Calculated properties

When Ga0.25Al0.75As (alloy, F-43m) is measured, the band gap is 2.0 eV (300 K, indirect, Schottky barrier photoresponse). Within LDA, Al3GaAs4 [Amm2] is found to have a computed maximum bandgap in the neighbourhood of the Fermi energy of 1.014 eV and a computed highest occupied to lowest unoccupied eigenvalue gap of 1.014 eV.

Ge incorporated on the As sublattice (site 2 of 3) in AlInPAs [Pm] (1 out of 6) was studied in PBEsol, where its computed maximum bandgap in the neighbourhood of the Fermi energy equals 0.563 eV and its computed highest occupied to lowest unoccupied eigenvalue gap equals 0.000 eV.

Within r²SCAN, SnPbSc2O6 [R3] is found to have a computed maximum bandgap in the neighbourhood of the Fermi energy of 2.741 eV and a computed highest occupied to lowest unoccupied eigenvalue gap of 2.741 eV.

Within PBE+D3, a neutral Ga vacancy in Ga2AlAs3 [Imm2] (30-atom cell) is found to have a computed maximum bandgap in the neighbourhood of the Fermi energy of 0.945 eV and a computed highest occupied to lowest unoccupied eigenvalue gap of 0.000 eV.

Experimentally, Ga0.75Al0.25As (alloy, F-43m) has a band gap of 1.81 eV (film, 300 K, direct, reflectivity). AlGa3As4 [Pm] was studied in PBE, where its computed maximum bandgap in the neighbourhood of the Fermi energy equals 0.442 eV and its computed highest occupied to lowest unoccupied eigenvalue gap equals 0.442 eV.

Within PBE+D3(BJ), Ge incorporated on the In sublattice in InLiBr2I2 [P2/m] (1 out of 4) (remark: doubtful: the moment doesn't fit the electron count, so bands are partly filled on this k-mesh) is found to have a computed maximum bandgap in the neighbourhood of the Fermi energy of 1.137 eV and a computed highest occupied to lowest unoccupied eigenvalue gap of 0.000 eV.

NaCsH2O2 [Pm] was studied in r2SCAN0, where its computed maximum bandgap in the neighbourhood of the Fermi energy equals 5.016 eV and its computed highest occupied to lowest unoccupied eigenvalue gap equals 5.016 eV.

Within r²SCAN, a neutral vacancy on the B sublattice (site 4 of 4) in B6N5P [R3] (supercell size: 48 atoms) is found to have a computed maximum bandgap in the neighbourhood of the Fermi energy of 3.768 eV and a computed highest occupied to lowest unoccupied eigenvalue gap of 0.073 eV.

Within TPSS, KO [P-62m] is found to have a computed maximum bandgap in the neighbourhood of the Fermi energy of 2.538 eV and a computed highest occupied to lowest unoccupied eigenvalue gap of 2.538 eV.

Within PBEsol+U, Sn incorporated on the Bi sublattice in alpha-FeBiO3 (1 out of 6) (remark: doubtful) is found to have a computed maximum bandgap in the neighbourhood of the Fermi energy of 0.287 eV.

Within B3LYP, As incorporated on the Se sublattice (next to 1 Hg and 3 Mg) in HgMgSe2 [R3m] (doped with 25% arsenic) is found to have a computed maximum bandgap in the neighbourhood of the Fermi energy of 0.277 eV and a computed highest occupied to lowest unoccupied eigenvalue gap of 0.000 eV.

Ga substituting for Ge (site 4 of 6) in Ge6STe5 [P1] (1 in 12) was studied in LDA, where its computed maximum bandgap in the neighbourhood of the Fermi energy equals 0.261 eV and its computed highest occupied to lowest unoccupied eigenvalue gap equals 0.000 eV.

In the lab, Ga4As3P (alloy, F-43m) shows a band gap of 1.72 eV (film, photoluminescence). Ga4As3P [P-43m] was studied in HSE06@PBE, where its computed maximum bandgap in the neighbourhood of the Fermi energy equals 1.580 eV and its computed highest occupied to lowest unoccupied eigenvalue gap equals 1.580 eV.

Sn substituting for Al (next to 3 As and 1 P) in Al3PAs2 [P3m1] (3.7% Sn) was studied in PBEsol, where its computed maximum bandgap in the neighbourhood of the Fermi energy equals 1.255 eV and its computed highest occupied to lowest unoccupied eigenvalue gap equals 0.000 eV.

Measurements on undoped InSb (zincblende, F-43m) find a band gap of 0.17 eV (300 K). Within HSE06, Ti substituting for In in InSb [Cmc21] (under +3.6% of biaxial strain in the (11-20) plane, 6.25% Ti) (remark: doubtful: the step to a band edge, which was taken from another method's bands, may not hold here) is found to have a computed maximum bandgap in the neighbourhood of the Fermi energy of 0.267 eV and a computed highest occupied to lowest unoccupied eigenvalue gap of 0.051 eV.

P incorporated on the Se sublattice (site 2 of 3) in Ga4TeSe3 [P3m1] (1 out of 12) was studied in PBE+D3(BJ) (remark: doubtful: the moment doesn't fit the electron count, so bands are partly filled on this k-mesh), where its computed maximum bandgap in the neighbourhood of the Fermi energy equals 0.284 eV and its computed highest occupied to lowest unoccupied eigenvalue gap equals 0.000 eV.